DFT results

Formula & Space group & System & Theory & Remark & Result & observed \\
\hline
monoclinic TiNb$_2$Ta$_2$N$_5$ & C2/m, monoclinic & - & SevenNet-l3i5 (machine-learned potential) & - & lowest optical phonon at the zone centre (negative if imaginary) 59.78 cm⁻¹ & - \\
rhombohedral Co$_3$IrSi$_4$ & R3, rhombohedral & -2% biaxial strain in the (0001) plane & MACE-MPA-0 (machine-learned potential) & - & lowest optical phonon at the zone centre (negative if imaginary) 135.8 cm⁻¹ & - \\
NbIrCoNi & Pmmm & - & PET-OMat-S (machine-learned potential) & - & lowest optical phonon at the zone centre (negative if imaginary) 143.1 cm⁻¹ & - \\
Mg2ZnO3 & P-3m1 & +1% biaxial strain in the (0001) plane & PET-OMat-S (machine-learned potential) & - & lowest optical phonon at the zone centre (negative if imaginary) 127.3 cm⁻¹ & - \\
2H-SiGe & - & +1% uniaxial strain along [1-100] & PW91 & - & lowest optical phonon at the zone centre (negative if imaginary) 68.99 cm⁻¹ & - \\
tetragonal SnZnAs$_2$ & P$\bar{4}$m2, tetragonal & - & optB88-vdW & - & lowest optical phonon at the zone centre (negative if imaginary) 65.02 cm⁻¹ & - \\
orthorhombic NbTaZrN$_3$ & Imm2, orthorhombic & - & PET-OMat-S (machine-learned potential) & - & lowest optical phonon at the zone centre (negative if imaginary) -120.3 cm⁻¹ & - \\
matlockite-type CaFI & P4/nmm & - & PET-MAD-S 1.6 (machine-learned potential) & - & lowest optical phonon at the zone centre (negative if imaginary) 58.24 cm⁻¹ & - \\
rhombohedral LiSbO$_2$ & R$\bar{3}$m, rhombohedral & - & MACE-MPA-0 (machine-learned potential) & - & lowest optical phonon at the zone centre (negative if imaginary) -196.7 cm⁻¹ & - \\
cubic Li$_2$O & Fm$\bar{3}$m, cubic & - & GGA-PBE & - & lowest optical phonon at the zone centre (negative if imaginary) 431.3 cm⁻¹; mean electronic relative permittivity 2.924; long-wavelength refractive index (mean over directions) 1.710; birefringence (extraordinary less ordinary index) 0.000 & electronic permittivity = 2.68 (infrared reflectivity), refractive index = 1.644 (at 589.3 nm, 293 K) \\
cubic AlPdHf & F$\bar{4}$3m, cubic & on the lattice of HfAuAl & GGA-PBEsol & - & lowest optical phonon at the zone centre (negative if imaginary) 158.3 cm⁻¹ & - \\
t-HfO$_2$ & - & +2.25% biaxial strain in the (001) plane, other dimensions held & GGA-PBE & - & lowest optical phonon at the zone centre (negative if imaginary) -77.23 cm⁻¹ & - \\
Zn2STe & P-4m2 & -1% biaxial strain in the (001) plane & GGA-PBE & - & lowest optical phonon at the zone centre (negative if imaginary) 68.36 cm⁻¹ & - \\
rhombohedral Zn$_4$SeTe$_3$ & R3m, rhombohedral & - & PET-MAD-S 1.6 (machine-learned potential) & - & lowest optical phonon at the zone centre (negative if imaginary) 36.95 cm⁻¹ & - \\
tetragonal InPdAu$_2$ & P4/mmm, tetragonal & - & PET-MAD-S 1.6 (machine-learned potential) & - & lowest optical phonon at the zone centre (negative if imaginary) 60.39 cm⁻¹ & - \\
monoclinic Bi$_2$Ga$_2$CaBa & P2/m, monoclinic & - & PET-MAD-S 1.6 (machine-learned potential) & - & lowest optical phonon at the zone centre (negative if imaginary) 36.18 cm⁻¹ & - \\
orthorhombic Al$_2$GaPAs$_2$ & Imm2, orthorhombic & - & GGA-PBE & - & lowest optical phonon at the zone centre (negative if imaginary) 94.56 cm⁻¹ & - \\
rhombohedral Ti$_2$AlCuO$_6$ & R3, rhombohedral & - & r²SCAN & - & lowest optical phonon at the zone centre (negative if imaginary) 84.99 cm⁻¹ & - \\
cubic Au$_7$Cr & Fm$\bar{3}$m, cubic & - & PET-OMat-S (machine-learned potential) & - & lowest optical phonon at the zone centre (negative if imaginary) 49.17 cm⁻¹ & - \\
rhombohedral GaTlCs$_2$Br$_3$F$_3$ & R3m, rhombohedral & - & PET-MAD-S 1.6 (machine-learned potential) & - & lowest optical phonon at the zone centre (negative if imaginary) -66.10 cm⁻¹ & - \\
orthorhombic ZnSnCd$_2$O$_4$ & Amm2, orthorhombic & - & PBE+D3(BJ) & - & lowest optical phonon at the zone centre (negative if imaginary) 47.41 cm⁻¹; mean electronic relative permittivity 8.012; long-wavelength refractive index (mean over directions) 2.831 & - \\
trigonal SnHf$_2$O$_6$ & P$\bar{3}$m1, trigonal & at 5 GPa & PET-MAD-S 1.6+D3(BJ) (machine-learned potential) & - & lowest optical phonon at the zone centre (negative if imaginary) 89.66 cm⁻¹ & - \\
tetragonal CdMgTe$_2$ & P$\bar{4}$m2, tetragonal & - & GGA-PBEsol & doubtful: the differences between the cells may be largely numerical noise or rounding & lowest optical phonon at the zone centre (negative if imaginary) 39.28 cm⁻¹ & - \\
rock-salt AgCl & Fm$\bar{3}$m, cubic & +2.4% biaxial strain in the (111) plane, other dimensions held & PBE+D3(BJ) & - & lowest optical phonon at the zone centre (negative if imaginary) 92.00 cm⁻¹ & - \\
rhombohedral Ru$_3$CoSi$_8$ & R$\bar{3}$m, rhombohedral & - & PET-OMat-S (machine-learned potential) & - & lowest optical phonon at the zone centre (negative if imaginary) 73.62 cm⁻¹ & - \\
As2Te3 & C2/m & - & PBE+D3(BJ) & - & lowest optical phonon at the zone centre (negative if imaginary) 47.30 cm⁻¹ & - \\
monoclinic TiHfS$_4$ & P2$_1$/m, monoclinic & - & GGA-PBEsol & - & lowest optical phonon at the zone centre (negative if imaginary) 53.61 cm⁻¹ & - \\
NiAs-type SnAu & - & -1% uniaxial strain along [11-20] & GGA-PBEsol & - & lowest optical phonon at the zone centre (negative if imaginary) 53.58 cm⁻¹ & - \\
hexagonal GeO$_2$ & - & - & GGA-PBEsol & - & lowest optical phonon at the zone centre (negative if imaginary) 118.5 cm⁻¹; mean electronic relative permittivity 3.177 & GeO2 (P42/mnm): electronic permittivity = 4.1 (in the basal plane) \\
rhombohedral Si$_2$GeSn & R3m, rhombohedral & - & r²SCAN & - & lowest optical phonon at the zone centre (negative if imaginary) 76.30 cm⁻¹ & - \\
InN & F-43m & +1% biaxial strain in the (111) plane & GFN1-xTB (tight binding) & - & lowest optical phonon at the zone centre (negative if imaginary) 418.2 cm⁻¹ & - \\
tetragonal SnTiSr$_2$O$_6$ & I4/m, tetragonal & -0.8% uniaxial strain along [100] & GGA-PBEsol & - & lowest optical phonon at the zone centre (negative if imaginary) -36.10 cm⁻¹ & - \\